Calculated properties

Compound; Space group; Case; experiment; Functional; Remark; Calculated band gap [eV]
CaCoGa2Ni; P42/mmc; -; -; v2-sregTM; -; 0.00
In2NAs; P3m1; -; -; HSE06 hybrid DFT; -; 0.00
Al2Ru; Fddd; uniaxial strain ∥ [010]: +3.6%; unstrained Al2Ru (Fddd): band gap = 0.3 eV (polycrystal, 95% dense, Arrhenius fit of resistivity above 500 K); HSE06 hybrid DFT; -; 0.58
TaF5 (tantalum pentafluoride); P4/n; with the lattice vectors of VF5; -; optB88-vdW; -; 5.74
CdHg3S4; P-43m; -; -; HSE06 hybrid DFT; -; 0.80
CoPt3Si4Sr2; P-4m2; -; -; PBEsol+DMFT; -; 0.00
CaPb2Te3; P-3m1; on the lattice of SrPb2Te3; -; HSE06 hybrid DFT; -; 1.69
MgCdZn4S6; P3m1; -; -; HSE06 hybrid DFT; -; 2.85
La2CoAg; R3m; -; -; HSE06 hybrid DFT; -; 0.00
TaNbS4; P-3m1; +1% biaxial strain in the (0001) plane; -; HSE06+D3(BJ); -; 0.00
MoPt5; P4/mmm; -; -; r2SCAN meta-GGA; -; 0.00
HgS5SeZn5; P3m1; uniaxial strain ∥ [0001]: -2.4%; -; HSE06 hybrid DFT; -; 2.19
MoTe8Ti2Zr; P2/m; -; -; HSE06 hybrid DFT; -; 0.00
AlGa2In2Sb5; C2221; ε_biax = +1% in the (001) plane, all other strains zero; -; HSE06 hybrid DFT; -; 0.56
CaEuFe4Si4; Cmmm; -3% biaxial strain in the (010) plane, other dimensions held; -; HSE06 hybrid DFT; -; 0.00
COTe; R3m; uniaxial strain ∥ [11-20]: +1%; -; HSE06+D3; -; 3.99
SeSn2Te; -; 2D sheet, isotropic in-plane strain of +2%; -; evGW0@r²SCAN; -; 2.00
CdLi2S3SiTe; Cm; -; -; B3LYP; -; 2.99
Fe2HfPd9; P4/mmm; biaxially strained by +1% in the (110) plane; -; HSE06 hybrid DFT; -; 0.00
beta-mercury sulfide; -; -; HgS (F-43m): optical gap = 0.54 eV (film, absorption edge from transmission and reflection); HSE06 hybrid DFT; -; 0.38
CrSCl; Pmmn; -0.5% biaxial strain in the (001) plane; -; DFT-LDA; doubtful: the gap is so narrow that the bands may be crossed or inverted; 0.11
AgBi2S3Cl; P21/m; -1% biaxial strain in the (001) plane; -; PBE0@PBE; -; 2.17
Cd2PbSTe2; Imm2; biaxially strained by +0.5% in the (001) plane; -; DD-PBE0; -; 1.62
In4Mn2Sc; I4/mmm; -; -; PBEsol+DMFT; -; 0.00
Ge3Si4C3; Cm; -; -; r2SCAN meta-GGA; -; 0.00
LaFeO3 (lanthanum ferrite); R-3c; up-down-up-down spin configuration; -; PBEsol+SOC; -; 0.00
Al3As5Ga4N2; Imm2; -; -; HSE06 hybrid DFT; -; 0.60
AlMo2Ni3; P4/mmm; -; -; r2SCAN meta-GGA; -; 0.00
Mg5Se4SnTe2; P3m1; -; -; DD-RSH-CAM; -; 1.90
HfAuAg; I4mm; -; -; HSE06 hybrid DFT; -; 0.00
NaO8P3; C2/m; uniaxial strain ∥ [001]: -2%; -; GW (G₀W₀@HSE06); -; 8.70
Ag2HfSeO6; Fm-3m; -; -; GW (G₀W₀@HSE06); -; 3.59